DFT results

Au<sub>2</sub>CuSbSe<sub>4</sub> (I-4); DFT-LDA (remark: doubtful: it includes the strain energy of another functional's geometry); ΔH<sub>mix</sub> relative to Cu<sub>3</sub>SbSe<sub>4</sub> (I-42m) and Au<sub>3</sub>SbSe<sub>4</sub> (I-42m): 2.185 meV/atom
ScBiS2 (C2/c); DFT (r2SCAN); lattice parameter a: 16.94 angstrom; unit cell dimension b: 3.685 angstrom; lattice parameter c: 6.394 angstrom; density ρ: 5.334 g cm⁻³; mean NN distance: 2.611 angstrom; β (conventional cell): 97.19 degrees
CrRh2 (P63/mmc), -1% biaxial strain in the (11-20) plane; DFT (r2SCAN); lattice strain perpendicular to the (11-20) planes: 0.590 %
Ba4N2HCl (R-3m); PBE0; calculated minimum direct band gap: 2.760 eV; shear modulus (VRH average): 20.11 GPa; E<sub>Hill</sub>: 51.43 GPa; C<sub>11</sub>: 69.72 GPa; C<sub>12</sub>: 28.36 GPa; C<sub>13</sub>: 22.02 GPa
Ga<sub>3</sub>Cu<sub>2</sub>Sr (P6/mmm); DFT (PBEsol); calculated energy band gap: 0.00 eV
TiSr<sub>2</sub>GeO<sub>6</sub> (Fm-3m); HISS; calculated energy band gap: 5.29 eV
ZnCo<sub>2</sub>V (P4/mmm); r2SCAN-L; V/N: 11.6 A^3/atom
alpha-cobalt (P6<sub>3</sub>/mmc), under +4.5% shear between [1-100] and [0001]; DFT (PBEsol); magnetization M: 1.58 μB/atom; vs observed: unstrained Co (P63/mmc): saturation moment per atom 1.72 μB (single crystal, Magnetization curves down to 2.4 K)
ZrSi2C3 (Pmm2); HLE17; directionally averaged hole effective mass (harmonic mean): 0.918 m_0
CaF2 (Fm-3m), +3.38% shear strain between [110] and [001]; DD-r2SCANH; calculated minimum direct band gap: 13.01 eV; vs observed: unstrained CaF2 (fluorite, Fm-3m): smallest direct gap 11.7 eV (single crystal, Γ15-Γ1 interband transition, above exciton peak, reflection spectra)
ordered CsK<sub>0.5</sub>Rb<sub>0.5</sub>Te (P-4m2); HSE03+SOC (remark: doubtful); directionally averaged hole effective mass (harmonic mean): 2.519 m_0
Ti3Mo5 (Amm2); PET-OMat-S (machine-learned potential); softest optical mode frequency at q = 0 (negative if unstable): 126.6 cm^-1